Simulation summary

1. GeTiCSn in R3m, #160: rVV10 volume 20 A^3/atom
2. GaAl5Sb3As3 in Pm, #6, uniaxial [001] strain of +1.5%: DFT (PBEsol) volume 26 A^3/atom
3. GaAlN2 in P3m1, #156: MACE-MPA-0 (machine-learned potential) volume 11 A^3/atom
4. HfGe3O8 in Immm, #71: DFT (PBE) volume 11 A^3/atom
5. NbWMo2Se8 in P3m1, #156, pressure: 8 GPa: PBE+D3(BJ) volume 18 A^3/atom
6. SnSiO4 in C2, -2% uniaxial strain along [001]: PET-OMat-S (machine-learned potential) volume 18 A^3/atom
7. ZrGeSi2O8 in P2/m, #10, (100)-plane biaxial strain: +1%: PET-OMat-S (machine-learned potential) volume 10 A^3/atom
8. GeSi5C5Sn in Cm, #8: DFT-LDA volume 12 A^3/atom
9. LaNiSnH2 in P6_3/mmc, #194, uniaxial [0001] strain of +1.5%: PET-OMat-S (machine-learned potential) volume 15 A^3/atom
10. ScAlIn2O6 in R3, -1.2% biaxial strain in the (10-10) plane: DFT (PBEsol) volume 11 A^3/atom
11. scandium oxide in P-3m1, #164: PET-OMat-S+D3(BJ) (machine-learned potential) volume 11 A^3/atom [measured: Sc2O3 (Ia-3): volume = 11.96 Å³/atom (diffraction)]
12. Sc2GaAlO6 in P-6m2, #187: SevenNet-l3i5+D3(BJ) (machine-learned potential) volume 11 A^3/atom
13. CaMnF4 in I4/mcm, #140: CHGNet 0.3.0 (machine-learned potential) volume 14 A^3/atom
14. Cd5S3Se2 in Cm, #8, (001)-plane biaxial strain: +1.5%: DFT (PBE) volume 28 A^3/atom
15. Ta3NbN4O4 in Cm, #8, (100)-plane biaxial strain: -2%: r2SCAN meta-GGA volume 13 A^3/atom
16. calcium phosphide in P-3m1, #164, uniaxial [11-20] strain of -1%: PET-OMat-S (machine-learned potential) volume 27 A^3/atom
17. Mg4ZnO5 in I4/m, #87, (001)-plane biaxial strain: +1%: DFT (PBEsol) volume 10 A^3/atom
18. Zr9CoNi6Tl14 in Fm-3m: DFT (PBE) volume 21 A^3/atom
19. SnMgSiGeN4 in Cm, -1% biaxial strain in the (001) plane: r2SCAN meta-GGA volume 12 A^3/atom
20. Ca2H3NO6 in P-62m, #189: DFT (PBEsol) volume 10 A^3/atom
21. LuCoSi in Pnma, #62: DFT (PBE) volume 16 A^3/atom
22. WCrSi4 in Cmmm, #65, (001)-plane biaxial strain: +0.8%: PET-OMAD-S (machine-learned potential) volume 13 A^3/atom
23. Nb3CP2 in R32, #155: PET-OMat-S (machine-learned potential) volume 15 A^3/atom
24. Tb2MnCrC4 in Pmmn, #59: DFT (PBE) volume 12 A^3/atom
25. ScNi2VO6 in P2_1/m, #11: PBE+U volume 10 A^3/atom
26. fluorite-type platinum dialuminide in Fm-3m, #225: DFT (PBE) volume 18 A^3/atom [measured: volume = 17.20 Å³/atom (diffraction)]
27. Pd4GeTi in P-6m2, #187: DFT (PBEsol) volume 15 A^3/atom
28. zinc telluride in P6_3mc, #186: DFT (PBEsol) volume 28 A^3/atom [measured: ZnTe (F-43m): volume = 28.22 Å³/atom (diffraction)]
29. Ag6GeWS8 in Pm, #6: PET-OMat-S (machine-learned potential) volume 23 A^3/atom
30. iron monosilicide in F-43m, #216: DFT (PBEsol) volume 17 A^3/atom
31. wurtzite zinc oxide in P6_3mc, #186: SCAN volume 12 A^3/atom [measured: volume = 11.90 Å³/atom (293 K, diffraction)]
32. Be2YNbSi2 in P-3m1, #164, (0001)-plane biaxial strain: +2%: DFT (PBE) volume 15 A^3/atom